Simulation summary

LiH [Fm-3m], on the r2SCAN structure by an optimally tuned hybrid => calculated energy band gap 5.12 eV
NaVSi<sub>2</sub>O<sub>6</sub> pyroxene by HSE06 hybrid DFT => calculated energy band gap 3.35 eV
Ba<sub>2</sub>V<sub>2</sub>Te<sub>2</sub>O<sub>11</sub> [P2<sub>1</sub>/m] by RPBE => calculated energy band gap 3.30 eV
β-CdP<sub>2</sub>, based on the r2SCAN crystal structure by G0W0@r²SCAN => calculated energy band gap 2.22 eV [experiment: band gap = 2.02 eV (single crystal, 293 K)]
CrOCl [Pmmn], structure optimized with r2SCAN+rVV10+U by LC-ωPBE => calculated energy band gap 8.89 eV [experiment: band gap = 2.8 eV (bulk)]
CeN [Fm-3m] by B3LYP => calculated energy band gap 0.66 eV [experiment: band gap = 0 eV (a metal, no gap)]
Li<sub>2</sub>WO<sub>3</sub>(TeO<sub>3</sub>) [P2<sub>1</sub>/c], based on the r2SCAN crystal structure by PBE0 => calculated energy band gap 5.67 eV
Cs<sub>2</sub>In<sub>2</sub>(Te<sub>4</sub>O<sub>10</sub>)(TeO<sub>3</sub>)<sub>2</sub> [P-1], based on the r2SCAN crystal structure by DD-r²SCANH with spin-orbit coupling => calculated energy band gap 5.59 eV
zinc-blende InAs, cell and ions relaxed in r2SCAN+rVV10 by DD-RSH-CAM (remark: without spin–orbit coupling, which may invert its bands) => calculated energy band gap 0.47 eV [experiment: band gap = 0.36 eV (300 K)]
stannite-type Cu<sub>2</sub>ZnGeSe<sub>4</sub>, based on the r2SCAN crystal structure by HSE06 hybrid DFT => calculated energy band gap 0.81 eV [experiment: Cu2ZnGeSe4 (phase not stated): band gap = 1.63 eV (direct)]
Ruddlesden-Popper Ba<sub>2</sub>ZrS<sub>4</sub>, cell and ions relaxed in r2SCAN+rVV10 by B3LYP => calculated energy band gap 1.81 eV
Li<sub>2</sub>SO<sub>4</sub>·H<sub>2</sub>O [P2<sub>1</sub>], based on the r2SCAN crystal structure by evGW0 => calculated energy band gap 10.20 eV
cubic Hf3N4 [I-43d] by revPBE+D3 => calculated energy band gap 1.11 eV [experiment: band gap = 1.8 eV (cubic Th3P4 type, nearly direct; spectroscopy combined with theory, soft X-ray spectroscopy)]
Ca<sub>10</sub>Ge<sub>16</sub>B<sub>6</sub>O<sub>51</sub> [Pba2] by revPBE+D3 => calculated energy band gap 3.02 eV
HgCr<sub>2</sub>Se<sub>4</sub> [Fd-3m] by optB86b-vdW => calculated energy band gap 0.00 eV [experiment: band gap = 0.27 eV (4.2 K, optical absorption edge at liquid helium temperature)]
2H-SnS2 [P-3m1], on the r2SCAN+rVV10 structure by CAM-B3LYP => calculated energy band gap 4.92 eV [experiment: band gap = 2.3 eV (hexagonal)]
Be3Mn4Si3O12S [P-43n] by HSEsol => calculated energy band gap 4.62 eV
tetragonal TlS [I4/mcm], cell and ions relaxed in r2SCAN+rVV10 by evGW0 => calculated energy band gap 1.47 eV [experiment: band gap = 0.9 eV]
NaIn(TeO3)2 [Pbca], on the r2SCAN structure by LC-ωPBE => calculated energy band gap 9.53 eV
NaInTe<sub>2</sub> [I4/mcm] by revPBE+D3 => calculated energy band gap 0.54 eV
BiTaO4 [Pnna] by r2SCAN meta-GGA => calculated energy band gap 3.54 eV [experiment: BiTaO4 (P-1): band gap = 3.06 eV (powder, UV-vis diffuse reflectance)]
cubic BAs [F-43m], on the r2SCAN structure by HISS => calculated energy band gap 2.16 eV [experiment: band gap = 1.82 eV (zincblende)]
orthorhombic CsPbBr<sub>3</sub> by HSEsol => calculated energy band gap 2.49 eV
rhombohedral CsGeI<sub>3</sub> by r²SCANh => calculated energy band gap 1.53 eV [experiment: band gap = 1.63 eV]